{"formula": "PbAlTa₄", "sg": "I422", "xc": "DFT (LDA)", "V/N [Å³/atom]": 18.0}
{"formula": "HgO", "sg": "F-43m", "xc": "MS-PBEl", "R at 589 nm [%]": 21.98, "589 nm refractive index": 2.338, "extinction coefficient k at 589 nm": 0.919, "193 nm refractive index": 1.893, "extinction coefficient k at 193 nm": 0.381, "expt.": "HgO (Pnma): refractive index = 2.5 (293 K)"}
{"formula": "V2AlC", "sg": "R3m", "xc": "PET-OMat-S (machine-learned potential)", "lowest zone-center optical phonon frequency (negative if imaginary) [cm⁻¹]": 192.3}
{"formula": "GaCrZrC", "sg": "P3m1", "xc": "MACE-MPA-0 (machine-learned potential)", "lowest zone-center optical phonon frequency (negative if imaginary) [cm⁻¹]": 41.17}
{"formula": "SnS₂ (tin(IV) sulfide)", "sg": "P2₁/c", "case": "-3% biaxial strain in (100), no Poisson relaxation", "xc": "HSE06+D3", "computed lowest direct bandgap [eV]": 3.015, "energy relative to the unstrained structure [meV per atom]": 6.749, "mean in-plane stress (negative in compression) [GPa]": -1.228, "expt.": "unstrained SnS2 (CdI2 type, P-3m1): smallest direct gap = 2.88 eV (single crystal, forbidden direct transitions, optical absorption)"}
{"formula": "MgCu₂Au", "sg": "I4̄m2", "xc": "DFT-HSE06", "formation energy [eV per atom]": -0.25}
{"formula": "BaTi₂O₅ (barium dititanate)", "sg": "C2/m", "case": "[100], [010] shear strain component = +3.38%", "xc": "DFT-r2SCAN", "average nearest-neighbor distance [Å]": 1.954, "shortest O–neighbor distance in the first coordination shell [Å]": 1.730, "first-shell O bond distance (max.) [Å]": 2.165}
{"formula": "ZnSr₂O₂I₂", "sg": "C2/m", "xc": "DFT-PBEsol", "remark": "without LO-TO splitting", "highest phonon wavenumber at q = 0 (without LO–TO splitting) [cm⁻¹]": 647}
{"formula": "Zn₂BeMgSe₄", "sg": "Aem2", "xc": "DFT-PBEsol", "hole effective mass (harmonic mean over directions) [m_0]": 0.350, "energy relative to the I4̄2m ordering [meV per atom]": 8.169}
{"formula": "ZrTiC2", "sg": "P-3m1", "xc": "PET-OMat-S (machine-learned potential)", "formation energy [eV per atom]": -0.84}
{"formula": "AlGaS₃", "sg": "Cmc2₁", "case": "(010)-plane biaxial strain: -0.75%", "xc": "r2SCAN+D3(BJ)", "computed band gap [eV]": 3.00}
{"formula": "Hg₂Cd₂SeTe₃", "sg": "R3̄m", "xc": "DFT-HSE06", "computed band gap [eV]": 0.00}
{"formula": "ZrNiLa₂O₆", "sg": "R3̄", "xc": "DFT-PBEsol", "remark": "not the ground state", "V/N [Å³/atom]": 12.7}
{"formula": "6H-zinc(II) sulfide", "xc": "vdW-DF", "computed band gap [eV]": 2.03, "expt.": "band gap = 3.84 eV (6H)"}
{"formula": "GaAu₃", "sg": "Pnma", "xc": "DFT-r2SCAN", "remark": "doubtful: it includes the strain energy of another functional's geometry", "relative energy vs. the Immm polymorph [meV per atom]": -31.38}
{"formula": "CuGaO₂ (copper gallium oxide)", "sg": "C2", "case": "atomic ordering with I4̄ symmetry", "xc": "SevenNet-0 (machine-learned potential)", "remark": "doubtful", "V/N [Å³/atom]": 12.1, "expt.": "CuGaO2 (R-3m): volume = 11.32 Å³/atom (diffraction)"}
{"formula": "FeCrH", "sg": "Pmma", "xc": "DFT-PBEsol", "K0 [GPa]": 289}
{"formula": "In₂Se (indium(I) selenide)", "sg": "P3̄m1", "xc": "DFT-HSE06", "remark": "doubtful: it includes the strain energy of another functional's geometry", "formation energy [eV per atom]": -0.32}
{"formula": "ordered LiBr₀.₅I₀.₅", "sg": "P4/mmm", "xc": "DFT-PBEsol", "shear modulus (VRH average) [GPa]": 16.29, "Hill-averaged Young's modulus [GPa]": 40.29, "c11 [GPa]": 47.86, "c12 [GPa]": 13.73, "c13 [GPa]": 14.32}
{"formula": "Bi₂FeLa₆", "sg": "P6̄2m", "xc": "PET-OMat-S (machine-learned potential)", "V/N [Å³/atom]": 31.5}
{"formula": "CdRhIrTi", "sg": "F4̄3m", "xc": "PET-MAD-S 1.6 (machine-learned potential)", "formation energy [eV per atom]": -0.54}
{"formula": "MgAg₂Sr₂O₂Se₂", "sg": "I4/mmm", "xc": "DFT-PBEsol", "hole effective mass (harmonic mean over directions) [m_0]": 0.389, "shear modulus (VRH average) [GPa]": 43.16, "Hill-averaged Young's modulus [GPa]": 108.5, "c11 [GPa]": 145.7, "c12 [GPa]": 65.20}
{"formula": "alpha-cristobalite silicon dioxide", "xc": "G0W0+BSE", "electron–hole binding energy of the lowest direct excitonic state [eV]": 1.293, "refractive index n at 589 nm with electron-hole interaction": 1.482, "expt.": "refractive index = 1.487 (low-cristobalite, at 589 nm, 298 K, synthetic, mean index, white light, immersion); SiO2 (α-quartz, P3121): exciton binding energy = 0.6 eV (single crystal, approximate, absorption edge minus first exciton peak)"}
{"formula": "SnTi₂SSe₅", "sg": "Cm", "xc": "rev-vdW-DF2", "electronic density of states near the Fermi level (within about 0.2 eV) [states/eV per atom]": 0.383}